First-principles data

With HSE06, we obtain for rhombohedral Sc4RuPd2Zn (R-3m, #166) (remark: without LO-TO splitting) a highest-frequency Γ mode without LO–TO splitting of 258 cm⁻¹.
With HSE12s, we obtain for monoclinic Co2NiPd (P2_1/m, #11) (remark: doubtful: the run may have ended in a false, metastable or unconverged electronic or spin state) a net spin moment of 1.42 μB per atom.
Calculations on alpha-molybdenum monoboride (at 4 GPa) with HSE06 yield a volume of 10.0 Å³ per atom. When MoB (I41/amd) at ambient pressure is measured, the volume is 10.23 Å³/atom (diffraction).
Calculations on cubic Cs2PdF6 (Fm-3m, #225) with r2SCAN (remark: doubtful) yield a harmonic average of the effective mass of holes over crystal directions of 5.687 mₑ.
Calculations on cubic CSe2 (carbon diselenide) (Pa-3, #205) (at 6 GPa) with rVV10 yield a volume of 22.1 Å³ per atom.
Calculations on Hg3SnZnTe5 (R3m) (on the lattice of Pb3SnZnTe5) with PBEsol (remark: doubtful: a control may not isolate what it is meant to, or may not be quite as described) yield a theoretical VBM–CBM gap of 0.00 eV.
With HSE06, we obtain for rhombohedral Cr4WC4N (R-3m, #166) (remark: doubtful: it includes the strain energy of another functional's geometry) a formation energy of 0.12 eV/atom.
Calculations on orthorhombic Mn2RuPd6 (Fmmm, #69) with N12 (remark: doubtful) yield a net spin moment of 0.72 μB per atom.
With LDA, we obtain for a sheet of WMoO6 (remark: doubtful) a VBM depth below vacuum of 9.02 eV.
Calculations on Nb2MoIr (Fm-3m) with HSE06 yield a bulk modulus B of 264 GPa.
Calculations on monoclinic LaMnOTe2 (C2/m, #12) with PBEsol+SOC yield a theoretical VBM–CBM gap of 0.00 eV.
Calculations on tetragonal TaS (tantalum monosulfide) (I4_1md, #109) with vdW-DF3-opt2 yield an average DOS within approximately ±0.2 eV of the Fermi level of 0.495 states/eV per atom and a Fermi velocity averaged over the Fermi surface of 5.107 10⁵ m/s.
Calculations on thortveitite-type YPS (at 3 GPa) with HSE06 yield a theoretical min. direct gap of 6.694 eV.
Calculations on cubic RuCu (Pm-3m, #221) with optB86b-vdW yield a volume of 12.6 Å³ per atom.
With MACE-MPA-0 (machine-learned potential), we obtain for tetragonal BaCaNi2Si2 (P4mm, #99) (remark: doubtful: it relaxed to a cell whose proportions differ from the given one's by over 8%) a formation energy of -0.50 eV/atom.
With r2SCAN, we obtain for tetragonal FeAlGe (I4mm, #107) a volume of 13.0 Å³ per atom.
With rVV10, we obtain for hexagonal WCo3 (P-6m2, #187) (remark: doubtful) a magnetocrystalline anisotropy energy (positive for an easy axis) of 0.398 meV atom⁻¹ and a magnetocrystalline anisotropy energy per unit volume (positive values favor an easy axis) of 5.042 MJ/m³.
With TPSSh, we obtain for rhombohedral CaBi2TiO6 (R3, #146) a theoretical min. direct gap of 4.031 eV.
With HSE06, we obtain for tetragonal Na3GaI4 (I4/mmm, #139) a volume of 35.0 Å³ per atom.
With r2SCAN, we obtain for triclinic Hf2Zr2RuRh3 (P1, #1) an average DOS within approximately ±0.4 eV of the Fermi level of 0.441 states/eV per atom and a configurational energy relative to the ordered Amm2 structure containing 40% unlike pairs of 29.50 meV atom⁻¹.
With PET-OMat-S (machine-learned potential), we obtain for Be3PbS4 (P-43m) a lowest optical phonon frequency at Γ (imaginary shown as negative) of 101.8 cm⁻¹.
With r2SCAN+D3(BJ), we obtain for triclinic C26H8Br2F14N2O4 (P-1, #2) (remark: doubtful) a harmonic average of the effective mass of holes over crystal directions of 4.441 mₑ.
Calculations on tetragonal BaSrZn2Cl8 (I-4, #82) with LDA yield a theoretical min. direct gap of 4.152 eV.
Calculations on tetragonal PuNTe (P4/nmm, #129) (under biaxial strain of +1% in the (001) plane) with LDA yield a theoretical VBM–CBM gap of 0.00 eV.